DFT results

formula  space group  experiment  theory  result
monoclinic AcSiSe3  P21/c  -  r2SCAN+D4  calculated density 5.95 g cm⁻³; signed distance to the hull of all other phases (positive above) -86 meV per atom
orthorhombic K2Cu(CO3)2  Fdd2  volume = 14.11 Å³/atom (diffraction)  r2SCAN+U  average volume per atom 14.0 Å3/atom